AlSiCN (P3m1), -1.2% biaxial strain in the (0001) plane / r²SCAN / unit-cell parameter a 3.054 Å / cell length c 5.043 Å / calculated density 3.306 g cm⁻³ / nearest-neighbor distance averaged over all atoms 1.838 Å / min. C–1NN distance 1.853 Å / maximum distance from C to its first-shell neighbors 1.998 Å
trigonal In3GaAl2As6 (indium gallium aluminum arsenide) (#156) / r²SCAN / unit-cell parameter a 4.164 Å / cell length c 20.47 Å / calculated density 4.959 g cm⁻³ / nearest-neighbor distance averaged over all atoms 2.519 Å
orthorhombic BaZnTe2O7 (#40), pressurized to 2.5 GPa / r²SCAN / unit-cell parameter a 5.539 Å / b-axis length 15.10 Å / cell length c 7.279 Å / calculated density 6.217 g cm⁻³ / nearest-neighbor distance averaged over all atoms 1.985 Å / min. Ba–1NN distance 2.767 Å; vs measured: BaZnTe2O7 (Ama2): a = 5.55, b = 15.316, c = 7.31 Å (296 K, diffraction, on the paper's own axes)
trigonal HfSeS (#156) / r2SCAN+D3(BJ) / unit-cell parameter a 3.690 Å / cell length c 6.048 Å / calculated density 6.742 g cm⁻³ / nearest-neighbor distance averaged over all atoms 2.583 Å / mean S–neighbor distance (3 nearest neighbors) 2.541 Å
tetragonal KLi2SbS4 (#121) / r²SCAN / unit-cell parameter a 6.724 Å / cell length c 8.496 Å / calculated density 2.619 g cm⁻³ / nearest-neighbor distance averaged over all atoms 2.494 Å / min. Sb–1NN distance 2.343 Å / maximum distance from Sb to its first-shell neighbors 2.343 Å
tetragonal CsRbNa2SeTe (#99) / r²SCAN / unit-cell parameter a 5.078 Å / cell length c 8.315 Å / calculated density 3.647 g cm⁻³ / nearest-neighbor distance averaged over all atoms 3.253 Å / mean Rb–neighbor distance (9 nearest neighbors) 3.854 Å / mean Cs–neighbor distance (9 nearest neighbors) 3.752 Å
tetragonal Sr2Li2CoO2S2 (#139) / GGA-PBEsol / unit-cell parameter a 3.813 Å / cell length c 19.07 Å / calculated density 4.124 g cm⁻³ / nearest-neighbor distance averaged over all atoms 2.278 Å / min. O–1NN distance 1.906 Å / maximum distance from O to its first-shell neighbors 1.906 Å
rhombohedral Zn4S3Te (#160) / HSE / unit-cell parameter a 3.965 Å / cell length c 38.92 Å / calculated density 4.563 g cm⁻³ / nearest-neighbor distance averaged over all atoms 2.378 Å / min. S–1NN distance 2.328 Å / maximum distance from S to its first-shell neighbors 2.399 Å
In4P2AsSb (P3m1), at 2 GPa / r²SCAN / unit-cell parameter a 4.266 Å / cell length c 14.09 Å / calculated density 5.367 g cm⁻³ / nearest-neighbor distance averaged over all atoms 2.588 Å / min. Sb–1NN distance 2.719 Å / maximum distance from Sb to its first-shell neighbors 2.798 Å
AuO2F6 (P-1), at 1 GPa / r2SCAN+D3(BJ) / unit-cell parameter a 4.888 Å / b-axis length 4.954 Å / cell length c 5.008 Å / calculated density 5.072 g cm⁻³ / nearest-neighbor distance averaged over all atoms 1.735 Å; vs measured: AuO2F6 (P-1): a = 4.933, b = 4.973, c = 5.006 Å (diffraction, on the paper's own axes)
orthorhombic In3AlAs3Sb (#25), pressurized to 2 GPa / HSE / unit-cell parameter a 4.270 Å / b-axis length 8.569 Å / cell length c 6.010 Å / calculated density 5.422 g cm⁻³ / nearest-neighbor distance averaged over all atoms 2.561 Å / min. As–1NN distance 2.459 Å
monoclinic MgAu2F8 (magnesium gold fluoride) (#12), (001) in-plane biaxial strain of -3% / r2SCAN+D3(BJ) / unit-cell parameter a 8.598 Å / b-axis length 6.255 Å / cell length c 5.478 Å / calculated density 6.601 g cm⁻³ / nearest-neighbor distance averaged over all atoms 1.923 Å / min. Au–1NN distance 1.907 Å
trigonal Al3AsSb2 (#156), (0001) in-plane biaxial strain of -1.6% / r²SCAN / unit-cell parameter a 4.187 Å / cell length c 10.52 Å / calculated density 4.153 g cm⁻³ / nearest-neighbor distance averaged over all atoms 2.549 Å / min. Sb–1NN distance 2.612 Å / maximum distance from Sb to its first-shell neighbors 2.668 Å
rhombohedral AlB5N6 (#146) / r²SCAN / unit-cell parameter a 4.596 Å / cell length c 13.00 Å / calculated density 3.459 g cm⁻³ / nearest-neighbor distance averaged over all atoms 1.592 Å
Cu2HgSiSe2Te2 (Fmm2) / r²SCAN / unit-cell parameter a 8.436 Å / b-axis length 8.490 Å / cell length c 11.29 Å / calculated density 6.314 g cm⁻³ / nearest-neighbor distance averaged over all atoms 2.460 Å
Li2AlIrO4 (P2/m), -1% biaxial strain in the (100) plane / r²SCAN / unit-cell parameter a 5.035 Å / b-axis length 2.903 Å / cell length c 5.114 Å / calculated density 7.007 g cm⁻³ / nearest-neighbor distance averaged over all atoms 1.981 Å / min. O–1NN distance 1.880 Å
hexagonal NaBeP (sodium beryllium phosphide) (#187) / r²SCAN / unit-cell parameter a 3.665 Å / cell length c 4.461 Å / calculated density 2.015 g cm⁻³ / nearest-neighbor distance averaged over all atoms 2.435 Å
trigonal GeSn2 (#156), ε_[0001] = +1.5%, uniaxial / r²SCAN / unit-cell parameter a 4.432 Å / cell length c 22.17 Å / calculated density 5.460 g cm⁻³ / nearest-neighbor distance averaged over all atoms 2.694 Å / min. Sn–1NN distance 2.670 Å / maximum distance from Sn to its first-shell neighbors 2.863 Å
tetragonal SrGaN (strontium gallium nitride) (#129) / GGA-PBEsol / unit-cell parameter a 3.762 Å / cell length c 7.697 Å / calculated density 5.225 g cm⁻³ / nearest-neighbor distance averaged over all atoms 2.094 Å
orthorhombic Hf-Ni compound HfNi5 (#65) / r²SCAN / unit-cell parameter a 3.647 Å / b-axis length 10.71 Å / cell length c 3.654 Å / calculated density 10.98 g cm⁻³ / nearest-neighbor distance averaged over all atoms 2.490 Å / min. Hf–1NN distance 2.581 Å
tetragonal GaAl3N4 (gallium aluminum nitride) (#115), (001) in-plane biaxial strain of -3.6% / r²SCAN / unit-cell parameter a 3.003 Å / cell length c 9.106 Å / calculated density 4.180 g cm⁻³ / nearest-neighbor distance averaged over all atoms 1.876 Å / min. Al–1NN distance 1.865 Å / maximum distance from Al to its first-shell neighbors 1.874 Å
orthorhombic Sr-Cd-In compound SrCdIn (#44) / r²SCAN / unit-cell parameter a 5.050 Å / b-axis length 7.996 Å / cell length c 8.679 Å / calculated density 5.968 g cm⁻³ / nearest-neighbor distance averaged over all atoms 3.107 Å / mean Cd–neighbor distance (10 nearest neighbors) 3.347 Å
rhombohedral W-Al compound WAl5 (#155) / r²SCAN / unit-cell parameter a 4.893 Å / cell length c 13.13 Å / calculated density 5.835 g cm⁻³ / nearest-neighbor distance averaged over all atoms 2.712 Å; vs measured: WAl5 (δ, hexagonal, P63): density = 5.71 g/cm³ (X-ray)
ZrGeO4 (I41/a) / GGA-PBEsol / unit-cell parameter a 4.869 Å / cell length c 10.54 Å / calculated density 6.061 g cm⁻³ / nearest-neighbor distance averaged over all atoms 1.840 Å / mean Zr–neighbor distance (8 nearest neighbors) 2.198 Å; vs measured: a = 4.87, c = 10.57 Å (scheelite type)
tetragonal Ta-Au compound Ta3Au2 (#139) / r²SCAN / unit-cell parameter a 3.381 Å / cell length c 15.35 Å / calculated density 17.73 g cm⁻³ / nearest-neighbor distance averaged over all atoms 2.828 Å / mean Au–neighbor distance (14 nearest neighbors) 3.024 Å
L10 FePt (#123) / r²SCAN / unit-cell parameter a 2.730 Å / cell length c 3.730 Å / calculated density 14.99 g cm⁻³ / nearest-neighbor distance averaged over all atoms 2.684 Å; vs measured: a = 2.719, c = 3.722 Å (ordered FePt, small tetragonal cell); FePt (tetraferroplatinum, P4/mmm): density = 15.07 g/cm³
orthorhombic In4P3Sb (#38), (100) in-plane biaxial strain of +1.5% / r²SCAN / unit-cell parameter a 4.247 Å / b-axis length 8.724 Å / cell length c 12.33 Å / calculated density 4.899 g cm⁻³ / nearest-neighbor distance averaged over all atoms 2.611 Å / min. In–1NN distance 2.569 Å
Ba2CoAuN (P4/mmm), at 4.5 GPa / r²SCAN / unit-cell parameter a 5.610 Å / cell length c 3.492 Å / calculated density 8.227 g cm⁻³ / nearest-neighbor distance averaged over all atoms 2.481 Å / min. Co–1NN distance 1.746 Å / maximum distance from Co to its first-shell neighbors 1.746 Å
rhombohedral Y-Al compound YAl3 (#166) / r²SCAN / unit-cell parameter a 6.001 Å / cell length c 7.339 Å / calculated density 3.697 g cm⁻³ / nearest-neighbor distance averaged over all atoms 2.998 Å / mean Y–neighbor distance (12 nearest neighbors) 2.999 Å; vs measured: YAl3 (phase not stated): density = 3.613 g/cm³ (X-ray density)
Ni2Ga2Sn (P-3m1), -1.5% biaxial strain in the (0001) plane / r²SCAN / unit-cell parameter a 4.184 Å / cell length c 4.909 Å / calculated density 8.381 g cm⁻³ / nearest-neighbor distance averaged over all atoms 2.405 Å / min. Ni–1NN distance 2.375 Å / maximum distance from Ni to its first-shell neighbors 2.839 Å
orthorhombic W-Mo-Cr compound WMo2Cr (#44) / r²SCAN / unit-cell parameter a 4.361 Å / b-axis length 4.366 Å / cell length c 6.173 Å / calculated density 12.09 g cm⁻³ / nearest-neighbor distance averaged over all atoms 2.671 Å / mean Cr–neighbor distance (8 nearest neighbors) 2.672 Å
trigonal BaLaZn2Si2 (barium lanthanum zinc silicide) (#164), (0001) in-plane biaxial strain of -2% / r²SCAN / unit-cell parameter a 4.186 Å / cell length c 9.455 Å / calculated density 5.361 g cm⁻³ / nearest-neighbor distance averaged over all atoms 2.738 Å / min. La–1NN distance 3.238 Å / maximum distance from La to its first-shell neighbors 3.242 Å